Simulation summary

When IrAgCu₂ (space group Pmm2) is calculated with PET-OMAD-S (machine-learned potential), the bulk modulus K is 185 GPa.
We ran PET-OMAD-S (machine-learned potential) on ordered Ba₀.₅Ca₀.₅C₂N₂S₂ (space group C2) and found that its bulk modulus K is 23 GPa.
When MgCdZnO₃ (space group P3m1) is calculated with PBEsol+D3, the bulk modulus K is 118 GPa.
We ran DFT (PBEsol) on ZrPdSi (space group P6̄2m) and found that its bulk modulus K is 175 GPa.
When Ti3InB (space group Pm-3m) is calculated with hybrid DFT (HSE06), the bulk modulus K is 141 GPa.
When TiMoNiAu (space group P4mm) is calculated with SevenNet-l3i5 (machine-learned potential) (remark: doubtful: the cell is unstable against strain in DFT), the bulk modulus K is 140 GPa.
When SrGeF₆ (strontium hexafluorogermanate) (space group Fm3̄m) is calculated with DFT (PBEsol), the bulk modulus K is 55 GPa.
We ran DFT (PBEsol) on V₄WC₄ (space group I4/m) and found that its bulk modulus K is 287 GPa.
We ran DFT (LDA) on Al4NAs2P (space group R3m) and found that its bulk modulus K is 89 GPa.
When SrSiN₂ (space group Cmce) is calculated with MACE-MPA-0 (machine-learned potential) (remark: doubtful: the cell is unstable against strain in DFT), the bulk modulus K is 110 GPa.
Experiment gives InN (P63mc) a bulk modulus of 126 GPa (powder). We ran DFT (r2SCAN) on w-indium(III) nitride and found that its bulk modulus K is 140 GPa.
When FeB-type titanium monoboride is calculated with DFT (r2SCAN), the bulk modulus K is 215 GPa.
We ran hybrid DFT (HSE06) on IrZn2Ge (space group P63/mmc) and found that its bulk modulus K is 150 GPa.
We ran DFT (PBEsol) on AgAuGa₂Se₄ (space group P2/m) and found that its bulk modulus K is 9 GPa.
We ran DFT (PBEsol) on ordered Sr₀.₇₅Ba₀.₂₅S (space group P4/mmm) and found that its bulk modulus K is 51 GPa.
We ran DFT (PBEsol) on SrCaMo2O8 (space group I-4) and found that its bulk modulus K is 76 GPa.
When Mo₃CuAl₂ (space group Amm2) is calculated with DFT (PBEsol), the bulk modulus K is 190 GPa.
We ran PET-OMat-S (machine-learned potential) on La₂Rh₄ZnIn₅ (space group Cmmm) and found that its bulk modulus K is 92 GPa.
We ran PET-MAD-S 1.6 (machine-learned potential) on NaSnCl₃ (sodium trichlorostannate) (space group R3c) and found that its bulk modulus K is 8 GPa.
When Ni5SiAs (space group P4/mmm) is calculated with DFT (PBEsol), the bulk modulus K is 206 GPa.
When Li₄Mg₂Cd₂BiSb₃ (space group Fmm2) is calculated with PET-MAD-S 1.6 (machine-learned potential), the bulk modulus K is 39 GPa.
We ran rVV10 on Ga4Br3Cl (space group Cm) and found that its bulk modulus K is 18 GPa.
We ran EAM (force field) on TiCuAl (space group Imma) and found that its bulk modulus K is 91 GPa.
In the lab, MoP (P-6m2) shows a bulk modulus of 213 GPa (WC-type hexagonal, powder, 300 K, high-pressure synchrotron XRD). We ran PET-OMAD-S (machine-learned potential) on hexagonal molybdenum monophosphide and found that its bulk modulus K is 218 GPa.
We ran MACE-MPA-0 (machine-learned potential) on Cu₂MnSnSSe₃ (space group Cm) and found that its bulk modulus K is 53 GPa.
When ordered Mg₀.₅Cd₀.₅GeP₁.₅As₀.₅ (space group P1) is calculated with DFT (PBEsol), the bulk modulus K is 68 GPa.
When ordered W₀.₅Mo₀.₅Ru (space group P4/mmm) is calculated with DFT (r2SCAN), the bulk modulus K is 311 GPa.
We ran DFT (PBEsol) on ordered PtGa₀.₂₅Al₀.₇₅ (space group P4/mmm) and found that its bulk modulus K is 200 GPa.
When CsLiCdO2 (space group P3m1) is calculated with DFT (PBEsol), the bulk modulus K is 59 GPa.
When BaAg₂Ga₃ (space group P6/mmm) is calculated with PET-OMat-S (machine-learned potential), the bulk modulus K is 54 GPa.
When SrYRu₂Si₂ (space group P4mm) is calculated with DFT (PBEsol), the bulk modulus K is 61 GPa.
We ran DFT (PBEsol) on Y₃Ag₂Ga (space group P4/mmm) and found that its bulk modulus K is 74 GPa.